DFT results

Calculations on GaAg(010) surface (Pmmn) with RPBE (remark: relaxed again to a volume 10% larger than its try's) yield a RPBE adsorption energy of H of 0.61 eV, a RPBE adsorption energy of OH of 0.29 eV and a relative adsorption energy E<sub>ad</sub>(H) − E<sub>ad</sub>(OH) at the RPBE level of 0.32 eV.

Calculations on LiNbO3-type magnesium metastannate with derived from a search for surface states (r2SCAN) yield a surface-to-bulk band gap ratio (semilocal DFT) of 55 %.

With the study of doping limits (r2SCAN, against HSE06's band edges), we obtain for orthorhombic potassium thiocyanate an n-type Fermi-level pinning position below the conduction band edge of 1.80 eV and a VBM-referenced Fermi energy at the hole-doping limit of 1.54 eV.

With r2SCAN meta-GGA, we obtain for Be<sub>4</sub>V (I4/mmm) a V/N of 9.0 A^3/atom.

With r2SCAN+rVV10, we obtain for ZnMg<sub>2</sub>S<sub>3</sub> (Cc) a V/N of 21.4 A^3/atom.

Calculations on a tin-on-silicon substitution (Sn<sub>Si</sub>) in Ba<sub>3</sub>SiS<sub>5</sub> (Pnma) with the study of a defect (r2SCAN+rVV10, against HSE06's band edges, with one trapped carrier's self-interaction removed) yield an E<sub>form</sub> (mid-gap Fermi level, growth conditions favoring the defect) of 0.41 eV.

With r2SCAN+rVV10, we obtain for Bi<sub>3</sub>La<sub>4</sub>Te (R-3m) a V/N of 35.7 A^3/atom.

Calculations on Cu3Sn4 (C2/m) with r2SCAN+rVV10 (remark: with most of the surface rearranged) yield an equilibrium crystal shape (ECS) elongation of 1.19, a flatness of the equilibrium crystal shape of 1.13, a proportion of the equilibrium particle surface occupied by the dominant facet type of 19 %, an area-averaged γ of the equilibrium crystal shape (ECS) of 0.773 J m⁻², a formation energy ΔE<sub>f</sub> for a 5 nm crystallite of 0.166 eV atom⁻¹ and an ECS sphericity of 0.94.

With r2SCAN meta-GGA, we obtain for Al<sub>2</sub>ScCON (P6<sub>3</sub>mc) a bulk modulus B<sub>0</sub> of 193 GPa.

Calculations on Ru<sub>3</sub>Sr<sub>2</sub>O<sub>8</sub> (C2/m) with r2SCAN meta-GGA yield an equilibrium crystal shape (ECS) elongation of 1.07, a flatness of the equilibrium crystal shape of 1.14, a proportion of the equilibrium particle surface occupied by the dominant facet type of 36 %, an area-averaged γ of the equilibrium crystal shape (ECS) of 0.949 J m⁻², a formation energy ΔE<sub>f</sub> for a 5 nm crystallite of -1.707 eV atom⁻¹ and an ECS sphericity of 0.91.

With r2SCAN meta-GGA, we obtain for Ga<sub>2</sub>RuNp (P2<sub>1</sub>/m) a magnetic moment of 0.90 μB/atom.

Calculations on VTi<sub>2</sub>O<sub>5</sub>(010) surface (Cc) (on: cation) with r2SCAN+U (remark: with the H2O split) yield an E<sub>ad</sub> of H<sub>2</sub>O on a metal(loid) cation of -1.93 eV and a relative energy of adsorption ΔE<sub>ad</sub>(CO) − ΔE<sub>ad</sub>(H<sub>2</sub>O) at a surface metal or metalloid ion of 0.79 eV.

Calculations on GaNbGe (Cmcm) with r2SCAN+rVV10 yield a calculated band-gap energy of 0.00 eV.

With r2SCAN meta-GGA, we obtain for In<sub>9</sub>Ir<sub>4</sub>Nd<sub>11</sub> (Cmmm) (remark: 4f moments left out) a magnetic moment of 0.00 μB/atom.

Calculations on Sn<sub>3</sub>AgLa<sub>3</sub>(20-1) surface (C2/m) with r2SCAN meta-GGA yield a surface energy σ of 0.63 J m⁻².

Calculations on MoSc<sub>6</sub>O<sub>12</sub> (R-3) (pH: 7) with a Pourbaix diagram (r2SCAN, with tabulated energies of ions and oxides) yield a Gibbs free energy relative to the stable Pourbaix phases at 1.23 V and pH 7 of 0.01 eV atom⁻¹, a proportion of atoms other than O and H forming aqueous or gaseous species at 1.23 V and pH 7 of 14 % and a volume ratio of oxygen-containing solid products to the parent phase at pH 7 and 1.23 V of 0.8.